HgMg3S2Se2 [Pmm2, #25] by r²SCAN -> density 4.090 g/cm³, mean distance to the nearest neighbour 2.503 Å, lattice constant a 4.157 Å, lattice constant b 4.167 Å, lattice constant c 11.62 Å, mean distance from the Mg site to its 4 nearest neighbours 2.513 Å
Tl2SnGeCl6 [P4/mmm, #123] by PBEsol -> density 4.521 g/cm³, mean distance to the nearest neighbour 2.807 Å, lattice constant a 5.303 Å, lattice constant c 10.62 Å, mean distance from the Tl site to its 12 nearest neighbours 3.754 Å
MgGeO2 [Cmc21, #36] by rev-vdW-DF2 -> density 4.445 g/cm³, mean distance to the nearest neighbour 1.943 Å, lattice constant a 4.292 Å, lattice constant b 4.511 Å, lattice constant c 9.951 Å, mean distance from the Mg site to its 4 nearest neighbours 2.119 Å
Ta3Nb3C2As4 [P-3m1, #164] by PBEsol -> density 10.48 g/cm³, mean distance to the nearest neighbour 2.452 Å, lattice constant a 3.223 Å, lattice constant c 20.16 Å, mean distance from the As site to its 6 nearest neighbours 2.679 Å
Zr3TiS8 [Pmm2, #25] by PBEsol -> density 3.473 g/cm³, mean distance to the nearest neighbour 2.423 Å, lattice constant a 3.575 Å, lattice constant b 9.964 Å, lattice constant c 7.759 Å, mean distance from the S site to its first shell of neighbours 2.734 Å
GeBi2Te4 [I-4m2, #119] by r²SCAN -> density 7.065 g/cm³, mean distance to the nearest neighbour 3.046 Å, lattice constant a 6.205 Å, lattice constant c 12.22 Å, mean distance from the Bi site to its 6 nearest neighbours 3.114 Å [experiment: GeBi2Te4 (trigonal, R-3m): density = 7.512 g/cm³ (X-ray density)]
ReO3-type WO3, uniaxial [110] strain of -3% by PBEsol -> density 7.079 g/cm³, mean distance to the nearest neighbour 1.894 Å, shortest distance from O to its first shell of neighbours 1.892 Å, longest distance from O to its first shell of neighbours 1.902 Å, mean transverse strain 1.039 % [experiment: unstrained WO3 (P21/c): density = 7.16 g/cm³ (specific gravity)]
Ga6P2As3Sb [P3m1, #156] by r²SCAN -> density 6.016 g/cm³, mean distance to the nearest neighbour 2.585 Å, lattice constant a 3.719 Å, lattice constant c 19.05 Å, mean distance from the Ga site to its first shell of neighbours 2.648 Å
HfZr4Se10 [I4/m, #87] by PBEsol -> density 6.435 g/cm³, mean distance to the nearest neighbour 2.763 Å, lattice constant a 10.28 Å, lattice constant c 6.515 Å, mean distance from the Se site to its 4 nearest neighbours 2.819 Å
InBNAs [P3m1, #156] by PBE -> density 5.817 g/cm³, mean distance to the nearest neighbour 1.854 Å, lattice constant a 3.475 Å, lattice constant c 5.856 Å, mean distance from the B site to its first shell of neighbours 1.531 Å
SrCaGaNbO6 [I-4, #82] by r²SCAN -> density 5.369 g/cm³, mean distance to the nearest neighbour 2.088 Å, lattice constant a 5.493 Å, lattice constant c 7.920 Å, mean distance from the Nb site to its 6 nearest neighbours 1.980 Å
Sr2N [R-3m, #166] by r²SCAN -> density 3.504 g/cm³, mean distance to the nearest neighbour 2.605 Å, lattice constant a 3.841 Å, lattice constant c 21.06 Å, mean distance from the Sr site to its 3 nearest neighbours 2.605 Å [experiment: density = 3.547 g/cm³ (X-ray), a = 3.85 Å]
Sb2S2Te [I4/mmm, #139] by PBE -> density 5.576 g/cm³, mean distance to the nearest neighbour 2.871 Å, lattice constant a 4.524 Å, lattice constant c 12.67 Å, mean distance from the Sb site to its 5 nearest neighbours 2.836 Å
WMn [R-3m, #166] by PBEsol (remark: not the ground state) -> density 14.60 g/cm³, mean distance to the nearest neighbour 2.605 Å, lattice constant a 2.758 Å, lattice constant c 12.37 Å, shortest distance from W to another atom 2.605 Å
LaLuAl2O6 [R32, #155] by PBE -> density 7.184 g/cm³, mean distance to the nearest neighbour 1.997 Å, lattice constant a 5.351 Å, lattice constant c 12.97 Å, mean distance from the Lu site to its 3 nearest neighbours 2.247 Å
HfSiO4 [P-3m1, #164] by PBE -> density 3.304 g/cm³, mean distance to the nearest neighbour 1.748 Å, lattice constant a 5.552 Å, lattice constant c 10.19 Å, mean distance from the Hf site to its 4 nearest neighbours 1.914 Å [experiment: HfSiO4 (zircon type (hafnon), I41/amd): density = 6.97 g/cm³ (synthetic)]